{"compound": "Ta2Zr3CN4", "space_group": "No. 38", "method": "revPBE", "density of states within about 0.2 eV of the Fermi level [states/eV per atom]": 0.457}
{"compound": "ScInGa2O6", "space_group": "No. 164", "method": "DFT-LDA", "remark": "doubtful: it includes the strain energy of another functional's geometry", "formation energy [eV per atom]": -2.48}
{"compound": "Pb2SnTiO6", "space_group": "No. 99", "method": "SevenNet-l3i5 (machine-learned potential)", "lowest optical phonon at the zone centre (negative if imaginary) [cm⁻¹]": 41.41}
{"compound": "CaPd2As2", "space_group": "I4/mmm", "system": "+1% biaxial strain in the (001) plane", "method": "SevenNet-l3i5 (machine-learned potential)", "lowest optical phonon at the zone centre (negative if imaginary) [cm⁻¹]": -26.43}
{"compound": "BaAl2SnO6", "space_group": "Imm2", "method": "SevenNet-0 (machine-learned potential)", "formation energy [eV per atom]": -2.40}
{"compound": "Hg5SSe3Te", "space_group": "No. 44", "method": "r²SCAN", "density [g/cm³]": 7.759, "mean distance to the nearest neighbour [Å]": 2.670, "lattice constant a [Å]": 4.408, "lattice constant b [Å]": 4.408, "lattice constant c [Å]": 30.83, "mean distance from the Hg site to its 4 nearest neighbours [Å]": 2.691}
{"compound": "MgZn4S3Se2", "space_group": "No. 160", "system": "+2.4% uniaxial strain parallel to [1-100]", "method": "AM05", "mean electron effective mass [electron masses]": 0.15}
{"compound": "CoPdNi2Si8", "space_group": "No. 8", "system": "external pressure of 6 GPa", "method": "WC", "density of states within about 0.4 eV of the Fermi level [states/eV per atom]": 0.200}
{"compound": "CdCo2O3", "space_group": "No. 119", "method": "MACE-MPA-0 (machine-learned potential)", "remark": "not the ground state", "shear modulus (Hill average) [GPa]": 24.87, "Young's modulus (Hill average) [GPa]": 69.81, "elastic constant C11 [GPa]": 176.3, "elastic constant C12 [GPa]": 72.60, "elastic constant C13 [GPa]": 109.1, "elastic constant C33 [GPa]": 150.8}
{"compound": "h-boron nitride", "space_group": "No. 194", "method": "GFN1-xTB (tight binding)", "volume [Å³ per atom]": 9.2, "experimental value": "volume 9.04 Å³/atom (diffraction)"}
{"compound": "FePtAs", "space_group": "P-62m", "system": "-3.6% biaxial strain in the (0001) plane", "method": "GGA-PBE", "net magnetic moment [μB per atom]": 0.87}
{"compound": "Rb2O6IBr", "space_group": "No. 8", "method": "GGA-PBEsol", "remark": "without LO-TO splitting", "highest zone-center phonon frequency [cm⁻¹]": 783}
{"compound": "Hf3SiSe8", "space_group": "C2/m", "method": "GGA-PBEsol", "mean distance from the Hf site to its 6 nearest neighbours [Å]": 2.636}
{"compound": "SnSb2Te4", "system": "atomically thin sheet", "method": "GGA-PBE", "electron affinity [eV]": 4.29}
{"compound": "Ge2SSe", "space_group": "No. 166", "system": "external pressure of 0.5 GPa", "method": "GW (G₀W₀@PBE)", "remark": "doubtful: the gap is so narrow that the bands may be crossed or inverted", "calculated band gap [eV]": 0.03, "experimental value": "Ge2SSe (alloy, Pnma) at ambient pressure: band gap 1.38 eV (polarised absorption and photoreflectance)"}
{"compound": "FeNiB", "space_group": "No. 69", "method": "GGA-PBE", "density [g/cm³]": 7.780, "mean distance to the nearest neighbour [Å]": 2.135, "lattice constant a [Å]": 4.208, "lattice constant b [Å]": 7.057, "lattice constant c [Å]": 7.207, "mean distance from the Ni site to its 15 nearest neighbours [Å]": 2.481}